Calculated properties

Crystal, Symmetry, Case, Method, Remark, Result, lab value
orthorhombic Cu6TiY, "Pmm2, #25", -, HSE12s, -, calculated band gap 0.00 eV, -
tetragonal RhCaSi (100), "P4/nmm, #129", 6.1 Å film, rev-vdW-DF2, -, work function 3.56 eV, -
BN, P-6m2, -, hybrid DFT (HSE06), -, calculated band gap 5.67 eV, optical gap 6.04 eV (deep-UV cryogenic micro-photoluminescence of the exciton)
tetragonal GaAu2BaGe (100), "P4/nmm, #129", 9.2 Å film, hybrid DFT (HSE06), -, density of states within about 0.2 eV of the Fermi level 0.420 states/eV per atom, -
trigonal Y2Mg6Ca, "P-31m, #162", -, hybrid DFT (HSE06), -, density of states within about 0.4 eV of the Fermi level 0.684 states/eV per atom, -
Ti3V2C5, C2/m, "(010) surface, 4.2 Å film", hybrid DFT (HSE06), -, work function 3.69 eV, -
Pt3Si, Pnma, -, MS1, -, density of states within about 0.4 eV of the Fermi level 0.328 states/eV per atom, -
trigonal Mg2SrH6 (11-20), "P-31m, #162", 10.2 Å film, DFT (r2SCAN), "doubtful: the cells may differ in a second way, such as a distortion that only some of them made, so their differences needn't come from the stated change", surface energy 0.52 J/m2, -
monoclinic Zn2Sn2SrBaSb4, "Cm, #8", -, hybrid DFT (HSE06), doubtful: it includes the strain energy of another functional's geometry, energy of mixing from BaSnZnSb2 and SrSnZnSb2 in the Cmc21 structure 3.017 meV/atom, -
orthorhombic AlCu5Pt6 (010), "Cmmm, #65", 5.9 Å film, hybrid DFT (HSE06), -, work function 4.99 eV, -
Ga3Al3P4As2, P-4m2, -, mBEEF, -, calculated widest gap near the Fermi level 1.901 eV; calculated gap between filled and empty levels 1.901 eV, -
Hf3N, P6322, "neutral Ne interstitial, 24-atom cell, Hf-rich", revTPSS, doubtful: it includes the strain energy of another functional's geometry, defect formation energy 4.81 eV, -
LaNbO4, P2/c, -, DD-RSH-CAM, -, calculated widest gap near the Fermi level 6.123 eV; calculated gap between filled and empty levels 6.123 eV, "LaNbO4 (monoclinic fergusonite, C2/c): band gap 4.35 eV (powder, UV-vis diffuse reflectance)"
tetragonal SrHI, "P4/nmm, #129", "2D sheet, 1 layer", HSE06+BSE, -, binding energy of the lowest direct exciton 1.252 eV; energy of the lowest bright exciton 4.216 eV, -
monoclinic GaZr2Hf2Si, "C2, #5", -, OFR2, -, energy of formation -0.62 eV/atom, -
W3Cr2, P4/mmm, "(110) surface, 6.4 Å film", hybrid DFT (HSE06), doubtful: it includes the strain energy of another functional's geometry, surface energy 3.89 J/m2, -
B4 MgS (11-20), -, 10.1 Å film, hybrid DFT (HSE06), -, surface energy 0.59 J/m2, -
tetragonal Ag4Pd2Ba (100), "I4/mmm, #139", 10.5 Å film, DFT (PBEsol), -, density of states within about 0.2 eV of the Fermi level 0.371 states/eV per atom, -
monoclinic VHf2S2Se4, "Cm, #8", "2D sheet, 2 layers", rev-vdW-DF2, -, density of states within about 0.2 eV of the Fermi level 0.497 states/eV per atom; spin polarisation near the Fermi level 83.95 %; largest spin moment on one atom 1.156 μB, -
tetragonal Ga2Sr3O6 (101), "I4/mmm, #139", 11.3 Å film, vdW-DF2, -, calculated band gap 1.33 eV, -
cubic Mg2Si, -, "sulfur replacing silicon, 1 in 16", SCAN, doubtful, net spin moment of the cell 0.336 μB; largest spin moment on one atom 0.003 μB, -
orthorhombic ZnNi2V, "Cmmm, #65", -, DFT (r2SCAN), -, density of states within about 0.4 eV of the Fermi level 0.684 states/eV per atom; shear modulus (Hill average) 90.47 GPa; Young's modulus (Hill average) 235.0 GPa; Poisson's ratio (Hill average) 0.299; longitudinal speed of sound in a polycrystal 6.133 km/s; transverse speed of sound in a polycrystal 3.286 km/s, -
Co2NiSi3, -, "(11-20) film, about 8 Å thick ({110} on the underlying cubic axes)", r2SCAN-L, -, density of states within about 0.2 eV of the Fermi level 0.674 states/eV per atom, -
BaCaBiBr, R-3m, "(10-11) surface, 4.5 Å film", HISS, -, calculated band gap 2.16 eV, -